{"formula": "Fe3SSe2", "sg": "P3m1", "case": "sheet, 1 layer", "xc": "DFT (LDA)", "remark": "doubtful", "calculated band gap [eV]": 0.00}
{"formula": "ordered Sn₀.₅Ge₀.₅", "sg": "R-3m", "xc": "DFT (PBEsol)", "lattice constant a [Å]": 4.320, "lattice constant c [Å]": 21.18}
{"formula": "TaW", "sg": "Cmmm", "case": "(100) facet, 6.5 Å film", "xc": "DFT (PBE)", "surface energy [J/m²]": 3.54}
{"formula": "MoSeTe", "sg": "Pmn2₁", "xc": "DFT (r2SCAN)", "density of states within about 0.4 eV of the Fermi level [states/eV per atom]": 0.303}
{"formula": "Ca₂H₆Os", "sg": "Fm-3m", "xc": "PW91", "mean electronic relative permittivity": 4.589, "long-wavelength refractive index (mean over directions)": 2.142, "birefringence (extraordinary less ordinary index)": 0.000}
{"formula": "2H-TaS2", "sg": "P63/mmc", "xc": "rVV10", "density of states within about 0.2 eV of the Fermi level [states/eV per atom]": 0.827}
{"formula": "Pt₃Se₅Te", "sg": "P3m1", "case": "Bi(Se) center (site 3 of 5), 1 in 20", "xc": "r2SCAN+rVV10", "density of states within about 0.4 eV of the Fermi level [states/eV per atom]": 0.285}
{"formula": "O2-LiCoO2", "sg": "P63mc", "case": "(11-20) surface, 4.2 Å film", "xc": "MACE-MPA-0 (machine-learned potential)", "surface energy [J/m²]": 1.26}
{"formula": "Cd₂O₈Ti₃", "sg": "R-3m", "xc": "MACE-MPA-0 (machine-learned potential)", "volume [Å³ per atom]": 13.3}
{"formula": "hexagonal Na3Bi", "sg": "P63/mmc", "case": "(10-10) surface, 14.0 Å film", "xc": "DFT (LDA)", "remark": "doubtful: it includes the strain energy of another functional's geometry", "surface energy [J/m²]": 0.64}
{"formula": "NdYTa2O8", "sg": "P2", "xc": "DFT (PBEsol)", "largest spin moment on one atom [μB]": 2.805, "energy of mixing from NdTaO4 and YTaO4 in the P2/c structure [meV/atom]": 4.187}
{"formula": "rhombohedral chromic bromide", "case": "2D sheet, 2 layers", "xc": "hybrid DFT (HSE06)", "remark": "doubtful: the step to a band edge, which was taken from another method's bands, may not hold here", "ionization potential [eV]": 7.45}
{"formula": "CuAl2-type iron distannide", "xc": "PET-OMat-S (machine-learned potential)", "remark": "not the ground state", "volume [Å³ per atom]": 19.2, "measured": "volume 18.92 Å³/atom (295 K, diffraction)"}
{"formula": "ZnSiN2", "sg": "R3m", "case": "(11-20) surface, 9.3 Å film", "xc": "HSE06@PBE", "ionization potential [eV]": 6.41}
{"formula": "AlTh₂", "sg": "I4/mcm", "case": "(101) facet, 13.5 Å film", "xc": "DFT (LDA)", "remark": "doubtful: it includes the strain energy of another functional's geometry", "surface energy [J/m²]": 1.47}
{"formula": "HfPt2Se6", "sg": "C2/m", "xc": "PBE+D3(BJ)", "lowest optical phonon at the zone centre (negative if imaginary) [cm⁻¹]": -47.99}